Simulation summary

Within LDA, AgRh3 (Pm-3m) (remark: doubtful) is found to have a total magnetic moment per atom of 0.00 Bohr magnetons per atom. hawleyite (CdS) (at 2 GPa) was studied in PET-MAD-S 1.6 (machine-learned potential), where its cell volume per atom equals 24.6 A^3/atom. In the lab, CdS (F-43m) at ambient pressure shows a volume of 24.81 Å³/atom (diffraction). Within r2SCAN, RbO3I (R3m) (remark: doubtful: two programs disagree under PBEsol) is found to have a Poisson's ratio (Voigt–Reuss–Hill average) of 0.240. Within PBEsol, L10 NiCu is found to have a room-temperature resistivity of 4.1 μΩ·cm.